At the r2SCAN+rVV10 level, ZnGa10Al2As2Se13 (space group Cm) shows a modulus of rigidity of 24 GPa and an elastic modulus (E) of 60 GPa. According to HSE06 with independent particles, LiSnMoF6 (space group P-31c) (wavelength: 193) has an optical absorption coefficient at 193 nm (HSE06 bands) of 42.75 per μm, an independent-particle optical dielectric constant from the HSE06 band structure of 2.74 and a HSE06 Abbe number of 30.4. Experimentally, NaFePO4 (Pnma) has a volume of 11.12 Å³/atom (diffraction). At the r2SCAN+U level, NaFePO4 (space group P21/c) shows a volume of 14.2 Å³ per atom. According to PBEsol, with the gap widened to HSE06's, MgBe3Te4 (space group Pmn21) (carriers: holes) has a high-frequency dielectric constant with the band gap corrected to the HSE06 value of 6.3 and a static dielectric constant with the band gap corrected to the HSE06 value of 8.1. At the HSE06 level, NaBiSe2 (space group Fd-3m) shows a calculated direct gap E_g^dir of 2.18 eV. At the r2SCAN+U level, VF2 (space group Pmn21) (temperature: 300) (remark: without scattering by spins) shows an average κ_L at room temperature without isotope scattering (r2SCAN+U, phonon BTE) of 7.97 W/(m·K). At the r2SCAN+rVV10 level, a (2 2 1)-oriented surface of AgGa3 (space group Pm-3m) shows a surface energy of 0.62 J/m^2. At the r2SCAN, Reuss's bound at 300 K level, Ni2HgAl3 (space group R-3m) shows a B_R (300 K, r2SCAN) of 107.8 GPa. According to r2SCAN, Mg2Si5O12 (space group P2/c) has an enthalpy of formation of -3.00 eV/atom. At the r2SCAN level, CsScSe2 (space group R-3m) shows a volume of 29.3 Å³ per atom. At the r2SCAN+rVV10 level, magnesium indium telluride (MgIn2Te4) (space group I-4) shows a modulus of rigidity of 14 GPa and an elastic modulus (E) of 37 GPa. According to HSE06 with spin-orbit coupling, zinc-blende indium arsenide (space group F-43m) has a HSE06+SOC band gap of 0.48 eV and an E_inv (HSE06, negative for inverted bands) of 0.48 eV. According to Boltzmann equation in PET-MAD, on a structure that the potential relaxed and DFT didn't, with Pt's mass set to 58.7, yttrium platinum antimonide (YPtSb) (space group F-43m) (temperature: 300, mass of: Pt, mass: 58.7) has a κ_C/(κ_P + κ_C) at room temperature (MLIP-based phonon BTE, mass substitution on one element) of 0.66 %, a Γ_4ph/Γ_total of heat-carrying modes (300 K, MLIP-based BTE, modified mass for one element) of 6.2 %, a κ-weighted median phonon MFP at room temperature with mass substitution on one element (Boltzmann transport, ML force field) of 33.4 nm, an a-axis lattice thermal conductivity at room temperature (BTE, machine-learned potential, atomic mass of one element modified) of 7.18 W/(m·K), a κ_L along b at room temperature (BTE, MLIP, one element's mass modified) of 7.18 W/(m·K) and a c-axis lattice thermal conductivity κ_l at room temperature from Boltzmann transport with a machine-learning force field (MLFF) and a modified mass for one atomic species of 7.18 W/(m·K). At the r2SCAN+U level, Ta2VO6 (space group P42/mnm) (temperature: 300) (remark: without scattering by spins) shows a phonon thermal conductivity κ_ph in the direction where it is highest, from the Boltzmann equation with r2SCAN+U at room temperature of 10.32 W/(m·K), an average κ_L at room temperature without isotope scattering (r2SCAN+U, phonon BTE) of 9.92 W/(m·K), a lattice thermal conductivity along the a axis at room temperature from the Boltzmann transport equation with r2SCAN+U of 10.32 W/(m·K), a lattice thermal conductivity along the b axis at room temperature (BTE, r2SCAN+U) of 10.32 W/(m·K) and a κ_ph ∥ c (300 K, BTE, r2SCAN with Hubbard U) of 9.06 W/(m·K). At the r2SCAN level, Sr3Mg2CdZn3Sb6 (space group P3m1) shows an enthalpy of formation of -0.71 eV/atom. At the r2SCAN level, a (0 0 1)-oriented surface of Re2IrAl2 (space group I4/mmm) shows a vacuum work function of 4.21 eV.